Simulation summary

| crystal | symmetry | case | method | average volume per atom [Å^3/atom] | lab value |
|---|---|---|---|---|---|
| cobalt nickel silicide (Co₃NiSi₈) | C2/m, No. 12 | +3% equibiaxial strain in (100) | r2SCAN | 13.1 | - |
| GeSi₄C₅ | P3m1, No. 156 | - | PBEsol | 10.7 | - |
| HInO₂ | Pa3̄, No. 205 | - | PBEsol | 9.4 | HInO2 (Pmn21): volume = 9.80 Å³/atom (diffraction) |
| VIr2NbO8 | Imm2 | - | PBEsol | 10.7 | - |
| strontium magnesium hydride (SrMgH₄) | Cmc2₁, No. 36 | - | PBE | 12.6 | - |
| Ta₃VN₄O₄ | Cm, No. 8 | -1.5% uniaxial deformation along [010] | r2SCAN | 12.9 | - |
| orthorhombic silver aluminate | - | +1.2% equibiaxial strain in (010) | PBEsol | 12.7 | unstrained AgAlO2 (Pna21): volume = 12.73 Å³/atom (diffraction) |
| Sr2ZrSnO6 | P4/m | +0.5% biaxial strain in the (110) plane | PET-OMat-S (machine-learned potential) | 14.1 | - |
| ilmenite-type cadmium metastannate | - | +4.5% equibiaxial strain in (112̄0) | PBEsol | 13.7 | - |
| zinc-blende GaSb | F-43m | -1.5% uniaxial strain along [111] | PET-OMAD-S (machine-learned potential) | 28.3 | - |
| body-centered cubic zirconium | - | pressurized to 1.5 GPa | r2SCAN | 22.6 | Zr (Im-3m) at ambient pressure: volume = 23.72 Å³/atom (diffraction) |
| AsF₅ (arsenic pentafluoride) | I4/m, No. 87 | +1.6% equibiaxial strain in (001) | r²SCAN+D4 | 13.0 | unstrained AsF5 (P63/mmc): volume = 15.42 Å³/atom (diffraction) |